First-principles data

Formula & Symmetry & Case & measured & Theory & Remark & Result \\
\hline
lonsdaleite Si & - & +2.4% biaxial strain in the (0001) plane & unstrained Si (4-layer polytype, P63/mmc): highest zone-centre phonon 516 cm⁻¹ (powder, Raman at room temperature) & r2SCAN & without LO-TO splitting & highest optical phonon frequency at Γ 503 1/cm \\
C7 Ge1 Sn8 & P3m1, trigonal & - & - & rev-vdW-DF2 & doubtful & electronic DOS in a window of about ±0.4 eV centered on the Fermi energy 0.131 states/eV per atom \\
Hf$_{2}$ZrS$_{6}$ (hafnium zirconium sulfide) & - & free-standing 2D crystal & - & PBE & doubtful & electron effective mass 0.45 mₑ \\
ZrNiAl intermetallic & P$\bar{6}$2m, hexagonal & -4.5% biaxial strain in the (0001) plane & - & LDA & - & electronic DOS in a window of about ±0.2 eV centered on the Fermi energy 0.796 states/eV per atom \\
CoNiGeSi & Pmn21 & on the lattice of NiPtGeSi & - & PBEsol & - & electronic DOS in a window of about ±0.2 eV centered on the Fermi energy 0.453 states/eV per atom \\
Nb$_{4}$Pt$_{3}$P$_{8}$ (niobium platinum phosphide) & P$\bar{4}$m2, tetragonal & - & - & BLYP & - & electronic DOS in a window of about ±0.4 eV centered on the Fermi energy 0.465 states/eV per atom \\
M-type LuTaO4 & C2/c & - & - & PBE & - & min. NN distance for Ta 1.879 Å \\
Ge2 Hf1 O5 Zn1 & P3m1, trigonal & - & - & r2SCAN+rVV10 & - & theoretical band gap 0.3 eV \\
Pb$_{2}$RuNbO$_{6}$ (lead ruthenium niobium oxide) & P4/mbm, tetragonal & - & - & r2SCAN & doubtful: it includes the strain energy of another functional's geometry & formation energy from the elements -1.8 eV/atom \\
ordered Hf$_{0.5}$Zr$_{0.5}$O$_{2}$ & I4$_{1}$/a, tetragonal & +3% biaxial strain in the (001) plane, other dimensions held & - & PBE & doubtful & harmonic average of the effective mass of holes over crystal directions 1.462 mₑ \\
ordered Ta$_{0.5}$Nb$_{0.5}$As$_{0.5}$Sb$_{0.5}$ & Imm2, orthorhombic & at 7.5 GPa & - & rSCAN & - & electronic DOS in a window of about ±0.2 eV centered on the Fermi energy 0.195 states/eV per atom \\
ordered MgSn$_{0.5}$Ge$_{0.5}$N$_{2}$ & Pc, monoclinic & +2% biaxial strain in the (001) plane & - & PBEsol & - & d$_{max}$ from N to its first coordination shell 2.134 Å; out-of-plane strain ε$_{⊥}$ for the (001) orientation -1.529 % \\
AlB$_{2}$ (aluminum boride) & P6/mmm, hexagonal & +2.25% biaxial strain in the (10-10) plane & unstrained AlB2 (hexagonal AlB2-type, P6/mmm): highest zone-centre phonon 980 cm⁻¹ (Raman scattering) & WC & without LO-TO splitting & highest optical phonon frequency at Γ 992 1/cm \\
Sr$_{2}$MgReS$_{6}$ (strontium magnesium rhenium sulfide) & Fm$\bar{3}$m, cubic & - & - & MACE-MPA-0 (machine-learned potential) & - & mean atomic volume 22 A^3/atom \\
Li$_{2}$MnCo$_{3}$O$_{8}$ (lithium manganese cobalt oxide) & R3m, rhombohedral & - & - & PBE & doubtful & formation energy from the elements -1.4 eV/atom \\
ZrTiSi2 & P-6m2 & - & - & r2SCAN & doubtful & ⟨v$_{F}$⟩ 3.923 10⁵ m/s \\